DFT results

Formula & Space group & System & Functional & Remark & Result & expt. \\
\hline
TaMn2 & I4/mmm & - & SCAN & - & cell volume per atom 12.9 Å³/atom & TaMn2 (P63/mmc): volume = 13.26 Å³/atom (diffraction) \\
ZnIn2SnO6 & #146 & +2.4% strain along [0001], no Poisson relaxation & PBEsol & without LO-TO splitting & highest phonon wavenumber at q = 0 (without LO–TO splitting) 592 cm^-1 & - \\